TaTi2 (Fd-3m)
functional: GGA-PBEsol
elastic constant C44: 3.36 GPa
largest spin moment on one atom: 0.529 μB
Poisson's ratio (Hill average): 0.469
longitudinal speed of sound in a polycrystal: 4.046 km/s
transverse speed of sound in a polycrystal: 0.985 km/s
elastic Debye temperature: 130.8 K

CaPtGa6 (P4/mmm)
functional: PET-OMAD-S (machine-learned potential)
elastic constant C44: 24.34 GPa
Poisson's ratio (Hill average): 0.376
longitudinal speed of sound in a polycrystal: 3.670 km/s
transverse speed of sound in a polycrystal: 1.636 km/s
elastic Debye temperature: 207.3 K

BaFeRhO6 (P312)
functional: MACE-MPA-0 (machine-learned potential)
elastic constant C44: 22.25 GPa
Poisson's ratio (Hill average): 0.325
longitudinal speed of sound in a polycrystal: 4.657 km/s
transverse speed of sound in a polycrystal: 2.370 km/s
elastic Debye temperature: 318.5 K

LaScOSe2 (P4/nmm)
functional: MACE-MPA-0 (machine-learned potential)
elastic constant C44: 25.20 GPa
Poisson's ratio (Hill average): 0.297
longitudinal speed of sound in a polycrystal: 4.724 km/s
transverse speed of sound in a polycrystal: 2.539 km/s
elastic Debye temperature: 300.0 K

MoAsF6 (R-3)
functional: MACE-MPA-0 (machine-learned potential)
elastic constant C44: 38.01 GPa
Poisson's ratio (Hill average): 0.204
longitudinal speed of sound in a polycrystal: 3.905 km/s
transverse speed of sound in a polycrystal: 2.382 km/s
elastic Debye temperature: 312.5 K

Ag (Fm-3m)
functional: r²SCAN
elastic constant C44: 45.68 GPa
Poisson's ratio (Hill average): 0.370
longitudinal speed of sound in a polycrystal: 3.740 km/s
transverse speed of sound in a polycrystal: 1.701 km/s
elastic Debye temperature: 220.7 K
experiment: C44 = 43.7 GPa (single crystal, 293 K, isothermal), Poisson's ratio = 0.366 (300 K), longitudinal speed of sound = 3650 m/s (298 K), transverse speed of sound = 1610 m/s (298 K), Debye temperature = 227 K (from the heat capacity)

SiP4Se7 (P-3m1)
functional: r2SCAN+rVV10
elastic constant C44: 17.76 GPa
Poisson's ratio (Hill average): 0.260

Y2H2FBr3 (P3m1)
functional: PET-MAD-S 1.6+D3(BJ) (machine-learned potential)
elastic constant C44: 8.85 GPa
Poisson's ratio (Hill average): 0.239

Ta2W4C3N3 (P3m1)
functional: PET-OMat-S (machine-learned potential)
elastic constant C44: 166.7 GPa
Poisson's ratio (Hill average): 0.258
longitudinal speed of sound in a polycrystal: 6.381 km/s
transverse speed of sound in a polycrystal: 3.646 km/s
elastic Debye temperature: 546.7 K

Ni3AuIn2 (P6/mmm)
functional: PET-OMat-S (machine-learned potential)
elastic constant C44: 31.95 GPa
Poisson's ratio (Hill average): 0.350
longitudinal speed of sound in a polycrystal: 4.026 km/s
transverse speed of sound in a polycrystal: 1.933 km/s
elastic Debye temperature: 250.7 K

Pb4HgSeTe4 (I4/mmm)
functional: SevenNet-l3i5 (machine-learned potential)
elastic constant C44: 8.96 GPa
Poisson's ratio (Hill average): 0.242
longitudinal speed of sound in a polycrystal: 2.570 km/s
transverse speed of sound in a polycrystal: 1.499 km/s
elastic Debye temperature: 153.0 K

NbCrPt6 (P4/mmm)
functional: MACE-MPA-0 (machine-learned potential)
elastic constant C44: 112.1 GPa
Poisson's ratio (Hill average): 0.321
longitudinal speed of sound in a polycrystal: 4.618 km/s
transverse speed of sound in a polycrystal: 2.372 km/s
elastic Debye temperature: 316.3 K

PbGeSeO6 (P312), in the PbGeTeO6 lattice
functional: MACE-MPA-0 (machine-learned potential)
elastic constant C44: 30.84 GPa
Poisson's ratio (Hill average): 0.259
longitudinal speed of sound in a polycrystal: 4.662 km/s
transverse speed of sound in a polycrystal: 2.660 km/s
elastic Debye temperature: 362.6 K

Co6NiTa2V2 (P3m1)
functional: MACE-MPA-0 (machine-learned potential)
elastic constant C44: 45.82 GPa
Poisson's ratio (Hill average): 0.355
longitudinal speed of sound in a polycrystal: 5.399 km/s
transverse speed of sound in a polycrystal: 2.563 km/s
elastic Debye temperature: 368.4 K

TaZrSe2 (P6_3/mmc)
functional: SevenNet-l3i5 (machine-learned potential)
elastic constant C44: 7.46 GPa
Poisson's ratio (Hill average): 0.365

MgCo2Sn (P4/mmm)
functional: MACE-MPA-0 (machine-learned potential)
elastic constant C44: 80.96 GPa
Poisson's ratio (Hill average): 0.263
longitudinal speed of sound in a polycrystal: 5.050 km/s
transverse speed of sound in a polycrystal: 2.864 km/s
elastic Debye temperature: 391.6 K

Li2PdAl (F-43m)
functional: r²SCAN
elastic constant C44: 51.85 GPa
Poisson's ratio (Hill average): 0.300
longitudinal speed of sound in a polycrystal: 5.153 km/s
transverse speed of sound in a polycrystal: 2.752 km/s
elastic Debye temperature: 379.4 K

TaNbNiAl (F-43m), on the lattice of TaMoNiAl
functional: GGA-PBEsol
elastic constant C44: 38.98 GPa
largest spin moment on one atom: 0.000 μB
Poisson's ratio (Hill average): 0.420
longitudinal speed of sound in a polycrystal: 4.910 km/s
transverse speed of sound in a polycrystal: 1.819 km/s
elastic Debye temperature: 252.3 K

TaRuNiSi3 (R3m)
functional: PET-OMat-S (machine-learned potential)
elastic constant C44: 57.59 GPa
Poisson's ratio (Hill average): 0.356
longitudinal speed of sound in a polycrystal: 5.627 km/s
transverse speed of sound in a polycrystal: 2.664 km/s
elastic Debye temperature: 359.5 K

Ca4As2ClI (R-3m)
functional: PET-OMat-S+D3(BJ) (machine-learned potential)
elastic constant C44: 21.64 GPa
Poisson's ratio (Hill average): 0.243
longitudinal speed of sound in a polycrystal: 4.279 km/s
transverse speed of sound in a polycrystal: 2.491 km/s
elastic Debye temperature: 271.9 K

Ni5Ag4 (I4/mmm)
functional: PET-OMat-S (machine-learned potential)
elastic constant C44: 66.99 GPa
Poisson's ratio (Hill average): 0.343
longitudinal speed of sound in a polycrystal: 4.433 km/s
transverse speed of sound in a polycrystal: 2.166 km/s
elastic Debye temperature: 301.9 K

Zr3Ta2AlC2 (P3m1)
functional: PET-OMat-S (machine-learned potential)
elastic constant C44: 33.79 GPa
Poisson's ratio (Hill average): 0.337
longitudinal speed of sound in a polycrystal: 4.843 km/s
transverse speed of sound in a polycrystal: 2.399 km/s
elastic Debye temperature: 313.7 K

YS (Fm-3m), in the LaS lattice
functional: GGA-PBEsol
elastic constant C44: 17.47 GPa
Poisson's ratio (Hill average): 0.245
longitudinal speed of sound in a polycrystal: 4.245 km/s
transverse speed of sound in a polycrystal: 2.466 km/s
elastic Debye temperature: 280.8 K
experiment: unstrained YS (Fm-3m): C44 = 30 GPa, Poisson's ratio = 0.284 (single crystal, isotropic average of ultrasonic single-crystal elastic constants), Debye temperature = 358 K (single crystal, calorimetric, low-temperature specific heat); unstrained YS (NaCl type, Fm-3m): longitudinal speed of sound = 5794 m/s (polycrystal), transverse speed of sound = 3181 m/s, or 3.181 km/s (polycrystal)

Hf2Ir2Co2InPb (P-4m2)
functional: PET-OMat-S (machine-learned potential)
elastic constant C44: 79.72 GPa
Poisson's ratio (Hill average): 0.329
longitudinal speed of sound in a polycrystal: 4.069 km/s
transverse speed of sound in a polycrystal: 2.055 km/s
elastic Debye temperature: 267.1 K

Cd2SeTe (R3m), in the Hg2SeTe lattice
functional: Stillinger-Weber (force field)
elastic constant C44: 22.32 GPa
Poisson's ratio (Hill average): 0.280
longitudinal speed of sound in a polycrystal: 3.695 km/s
transverse speed of sound in a polycrystal: 2.041 km/s
elastic Debye temperature: 215.9 K

Na6PNbS8 (P-4m2)
functional: SevenNet-l3i5 (machine-learned potential)
elastic constant C44: 0.82 GPa
Poisson's ratio (Hill average): 0.345

CaTiH4 (R-3m), in the SrTiH4 lattice
functional: MACE-MPA-0 (machine-learned potential)
elastic constant C44: 39.24 GPa
Poisson's ratio (Hill average): 0.131
longitudinal speed of sound in a polycrystal: 6.054 km/s
transverse speed of sound in a polycrystal: 3.945 km/s
elastic Debye temperature: 584.7 K

Hf5ZrO3 (R3)
functional: MACE-MPA-0 (machine-learned potential)
elastic constant C44: 74.60 GPa
Poisson's ratio (Hill average): 0.318
longitudinal speed of sound in a polycrystal: 4.520 km/s
transverse speed of sound in a polycrystal: 2.335 km/s
elastic Debye temperature: 311.4 K

Ti2Al3Co3 (R-3m), in the Ti2Al3Pt3 lattice
functional: r²SCAN
elastic constant C44: 51.56 GPa
Poisson's ratio (Hill average): 0.170
longitudinal speed of sound in a polycrystal: 5.443 km/s
transverse speed of sound in a polycrystal: 3.432 km/s
elastic Debye temperature: 453.6 K

COS (R3m)
functional: SevenNet-l3i5+D3(BJ) (machine-learned potential)
elastic constant C44: 2.01 GPa
Poisson's ratio (Hill average): 0.073

Pt2ZnGe2 (P-3m1)
functional: PET-OMat-S (machine-learned potential)
elastic constant C44: 34.38 GPa
Poisson's ratio (Hill average): 0.395
longitudinal speed of sound in a polycrystal: 3.746 km/s
transverse speed of sound in a polycrystal: 1.560 km/s
elastic Debye temperature: 202.6 K

Na2SrMnP2O8 (P-3m1)
functional: SevenNet-l3i5 (machine-learned potential)
elastic constant C44: 21.37 GPa
Poisson's ratio (Hill average): 0.367
longitudinal speed of sound in a polycrystal: 5.469 km/s
transverse speed of sound in a polycrystal: 2.507 km/s
elastic Debye temperature: 361.0 K